Computed values

rhombohedral Pb3ZrO6 (R3); hybrid DFT (HSE06); calculated band gap 3.01 eV
petedunnite (CaZnSi2O6) (C2/c); an optimally tuned hybrid with spin-orbit coupling; calculated band gap 7.81 eV
monoclinic bismuth sesquioxide; hybrid DFT (HSE06); calculated band gap 3.37 eV; vs experiment: band gap = 2.85 eV (α, monoclinic)
KCuSe (P63/mmc); DD-RSH-CAM with spin-orbit coupling; calculated band gap 2.03 eV
monoclinic Ca(ClO2)2 (calcium chlorite) (C2/m); hybrid DFT (HSE06); calculated band gap 4.17 eV
rhombohedral NaTl(IO3)2 (R3); r2SCANh; calculated band gap 4.32 eV
ScTeCl (C2/m); hybrid DFT (HSE06); calculated band gap 1.30 eV
Ag2ZnSiO4 (Pc); hybrid DFT (HSE06); calculated band gap 2.24 eV
monoclinic KAsS2 (C2/c); hybrid DFT (HSE06); calculated band gap 2.52 eV
monoclinic GeClF (P2_1); hybrid DFT (HSE06); calculated band gap 4.65 eV
rhombohedral PbSb2S4 (R-3m); DD-r2SCANH with spin-orbit coupling; calculated band gap 0.77 eV; vs experiment: PbSb2S4 (zinkenite, orthorhombic): band gap = 1.38 eV (77 K, photoconductivity spectra)
beta-tellurium(VI) oxide; r2SCAN+rVV10; calculated band gap 2.03 eV; vs experiment: band gap = 3.25 eV (VF3-type rhombohedral (phase I, beta-TeO3), powder)
massicot (plumbous oxide); DFT (r2SCAN); calculated band gap 2.53 eV; vs experiment: band gap = 2.8 eV (massicot (β), approximate value)
rhombohedral CuNbCl6 (R3); DFT (r2SCAN); calculated band gap 0.51 eV
hexagonal Hf2SnB2 (P6_3/mmc); DFT (r2SCAN); calculated band gap 0.00 eV
Lu4RuIr (P4/mmm); DFT (r2SCAN); calculated band gap 0.00 eV